Computed values

[r2SCAN] CsCl-type LiPd in Pm-3m, +3% biaxial strain in the (111) plane: lattice constant a = 3.001 Å, density ρ = 6.973 g cm⁻³, avg. NN distance rNN = 2.515 Å, distance from palladium to the closest atom in its first coordination shell = 2.515 Å, maximum first-shell Pd–neighbour separation r_max = 2.627 Å, (111) out-of-plane strain = -1.881 % [measured: unstrained LiPd (Pm-3m): a = 2.986 Å (diffraction)]
[PBEsol] SrAl2GaSi in I4mm: heat of formation = -0.33 eV per atom
[MACE-MPA-0 (machine-learned potential)] Nb2Mo in Cmcm: bulk modulus B0 = 219 GPa
[PET-MAD-S 1.6 (machine-learned potential)] CsBrCl2 in P63/mmc (remark: doubtful: it relaxed to a cell whose proportions differ from the given one's by over 8%): cell volume per atom = 50.3 Å3/atom
[PBEsol] NaLiTiF6 in P312: relative permittivity εr (electronic contribution, averaged over directions) = 2.395, polarization-averaged long-wavelength refractive index = 1.548, birefringence (ne − no) = 0.020
[r²SCAN+D3(BJ)] 1T-TaSe2 in P-3m1: DOS within ~0.4 eV of EF = 0.473 states/eV per atom
[B1WC] HfZrSnSe6 in P312: computed band gap Eg = 0.63 eV
[r2SCAN] CdSiF6 in Fm-3m: conduction-band effective mass = 0.57 m_e
[r²SCAN+SOC] Ta2Nb2CN in P3m1, -2% biaxial strain in the (0001) plane: DOS within ~0.2 eV of EF = 0.411 states/eV per atom, total energy per atom referenced to zero strain = 16.85 meV per atom, ⟨σ∥⟩ (tension positive) = -10.06 GPa
[LDA] TiTa2Nb2 in C2/m: DOS within ~0.2 eV of EF = 1.584 states/eV per atom
[AM05] Si5C3 in Amm2, at 16 GPa: DOS within ~0.2 eV of EF = 0.272 states/eV per atom
[WC] PbMg3TeSSe2 in Cm: computed band gap Eg = 1.78 eV
[PBEsol] cadmium diarsenide (CdAs2) in I4122: computed band gap Eg = 0.25 eV [measured: band gap 1.0 eV (tetragonal)]
[MACE-MPA-0+D3(BJ) (machine-learned potential)] ilmenite-type calcium metaplumbate: lowest zone-center optical phonon frequency (negative if imaginary) = 93.88 cm⁻¹
[HSE06] ThCr2Si2-type SmIr2Si2: computed band gap Eg = 0.00 eV
[PBEsol] MgYAlPb2 in P3m1: DOS within ~0.2 eV of EF = 0.215 states/eV per atom
[r2SCAN] La2Y2O4TeSe in Amm2: heat of formation = -3.31 eV per atom
[MACE-MPA-0 (machine-learned potential)] Hf2Au2InGa in P-4m2: highest zone-center phonon frequency of the computed cell = 165.8 cm⁻¹, enthalpy of mixing ΔH_mix from the F-43m end members HfAuIn and HfAuGa = 11.95 meV per atom
[PBEsol] RbInO2 in R3m (remark: without LO-TO splitting): highest optical phonon frequency at Γ = 464 cm⁻¹
[MACE-MPA-0 (machine-learned potential)] MgHg3Se3Te in P3m1: G_Hill = 13.90 GPa, VRH Young's modulus = 37.24 GPa, C11 = 59.44 GPa, C12 = 33.76 GPa, C13 = 25.19 GPa, C33 = 61.35 GPa
[r²SCAN+rVV10] Cs2Sn2BrCl5 in Cm: heat of formation = -1.66 eV per atom
[HSE06] NbMnRuIr in F-43m: DOS within ~0.2 eV of EF = 0.119 states/eV per atom, spin polarisation of the electronic states near the Fermi level = -12.43 %, G_Hill = 119.7 GPa, VRH Young's modulus = 308.2 GPa, C11 = 373.3 GPa, C12 = 176.4 GPa
[PBEsol] HfMo2SiC4 in P3m1: lowest zone-center optical phonon frequency (negative if imaginary) = 70.35 cm⁻¹
[PBEsol] CaPdTe in I41md: G_Hill = 17.69 GPa, VRH Young's modulus = 48.81 GPa, C11 = 89.55 GPa, C12 = 42.42 GPa, C13 = 55.90 GPa, C33 = 141.7 GPa
[PBEsol] Pb2GaNbO6 in I4/m (remark: without LO-TO splitting): highest optical phonon frequency at Γ = 793 cm⁻¹
[r2SCAN] AlB2-type ZrB2 in P6/mmm, +3% shear strain between [0001] and [1-100]: room-temperature resistivity = 5.3 uOhm cm [measured: unstrained ZrB2 (AlB2-type hexagonal, P6/mmm): resistivity 10 μΩ cm (ceramic, 300 K, four-probe ac resistivity)]
[TPSS] AcAg2BS4 in I222: hole conductivity effective mass (directional harmonic mean) = 0.459 m_e
[LDA] Cs2SeI4 in I4/mmm, -3% biaxial strain in the (001) plane: computed band gap Eg = 1.22 eV
[MS-B86bl] La2Pt2Al in Immm: heat of formation = -1.06 eV per atom
[r²SCAN+SOC] yttrium diboride (YB2) in Cmcm: DOS within ~0.2 eV of EF = 0.412 states/eV per atom
[HSE06] IrCu2Al in F-43m: heat of formation = -0.38 eV per atom
[HSE06] CdScGaSe2Te2 in C2: computed Eg^dir = 2.417 eV